First-principles data

In the lab, Sb2O5 (C2/c) shows a = 12.65, b = 4.78, c = 5.42 Å (powder, X-ray diffraction, on the paper's own axes). Within BLYP, Sb2O5 (C2/c) is found to have a unit-cell parameter a of 13.054 angstrom, a cell length b of 4.970 angstrom, a unit-cell edge length c of 5.571 angstrom and a β angle of 103.33 °.
As measured, LaIr3 (R-3m) has a = 5.32, c = 26.34 Å (rhombohedral PuNi3 type, hexagonal setting, diffraction). LaIr$_3$ (R-3m, No. 166) was studied in PBE+D3, where its unit-cell parameter a equals 5.360 angstrom and its unit-cell edge length c equals 26.460 angstrom.
As measured, Bi (R-3m) has a = 4.56, c = 11.87 Å (single crystal). alpha-bismuth was studied in r2SCANh, where its unit-cell parameter a equals 4.506 angstrom and its unit-cell edge length c equals 12.517 angstrom.
In experiments on VN (Fm-3m), a = 4.129 Å (fcc). Within AM05, δ-vanadium nitride is found to have a unit-cell parameter a of 4.067 angstrom.
Within PBE0, As2 K3 S8 Sm1 (No. 15) is found to have a unit-cell parameter a of 10.501 angstrom, a cell length b of 19.363 angstrom, a unit-cell edge length c of 9.052 angstrom and a β angle of 117.87 °.
In experiments on TiCr2 (P63/mmc), a = 4.942, c = 7.992 Å (powder XRD). C14 Laves phase TiCr$_2$ was studied in r2SCAN0, where its unit-cell parameter a equals 5.529 angstrom and its unit-cell edge length c equals 7.724 angstrom.
In experiments on CdSiP2 (I-42d), a = 5.678 Å. CdSiP$_2$ (cadmium silicon phosphide) (I-42d, No. 122) was studied in optB88-vdW, where its unit-cell parameter a equals 5.717 angstrom and its unit-cell edge length c equals 10.576 angstrom.
In experiments on Ba2GdInTe5 (Cmc21), a = 4.501, b = 20.064, c = 14.078 Å (153 K, diffraction, on the paper's own axes). Ba$_2$GdInTe$_5$ (Cmc2$_1$, No. 36) was studied in GGA-PBEsol, where its unit-cell parameter a equals 4.529 angstrom and its cell length b equals 20.036 angstrom.
Experiment gives Na3WO4Cl (P4/nmm) a = 7.518, c = 5.36 Å (293 K, diffraction). Na$_3$WO$_4$Cl (P4/nmm, No. 129) was studied in revPBE+D3 (remark: D3 may have made this false), where its unit-cell parameter a equals 7.523 angstrom and its unit-cell edge length c equals 5.328 angstrom.
Experimentally, Sc3In (P63/mmc) has a = 6.42, c = 5.18 Å (X-ray diffraction). Within GGA-PBEsol, Ni3Sn-type Sc$_3$In is found to have a unit-cell parameter a of 6.332 angstrom and a unit-cell edge length c of 5.141 angstrom.
As measured, Ir (Fm-3m) has a = 3.84 Å. face-centered cubic iridium was studied in r²SCAN, where its unit-cell parameter a equals 3.843 angstrom.
Measurements on CrBr3 (R-3) find a = 6.26, c = 18.2 Å (hexagonal cell). Within optB88-vdW, rhombohedral chromium tribromide is found to have a unit-cell parameter a of 6.362 angstrom and a unit-cell edge length c of 18.302 angstrom.
Measurements on BaHo2CuO5 (Pnma) find a = 12.182, b = 5.663, c = 7.134 Å (diffraction, on the paper's own axes). Within r²SCAN, Ho-211 (BaHo$_2$CuO$_5$) is found to have a unit-cell parameter a of 12.100 angstrom, a cell length b of 5.634 angstrom and a unit-cell edge length c of 7.106 angstrom.
Experiment gives BaY2CuO5 (Pnma) a = 12.179, b = 5.659, c = 7.133 Å (diffraction, on the paper's own axes). Within r2SCAN+D3, Y-211 (Y211) is found to have a unit-cell parameter a of 12.123 angstrom, a cell length b of 5.644 angstrom and a unit-cell edge length c of 7.118 angstrom.
In experiments on Li2SO4·H2O (P21), a = 5.448, b = 4.834, c = 8.141 Å (single crystal, 90 K, single-crystal X-ray diffraction, on the paper's own axes). Within vdW-DF3-opt2, Li2SO4·H2O (P21) is found to have a unit-cell parameter a of 5.452 angstrom, a cell length b of 4.807 angstrom, a unit-cell edge length c of 8.136 angstrom and a β angle of 107.02 °.
In experiments on Lu (P63/mmc), a = 3.505 Å (hcp). hcp lutetium was studied in GGA-PBEsol, where its unit-cell parameter a equals 3.445 angstrom and its unit-cell edge length c equals 5.347 angstrom.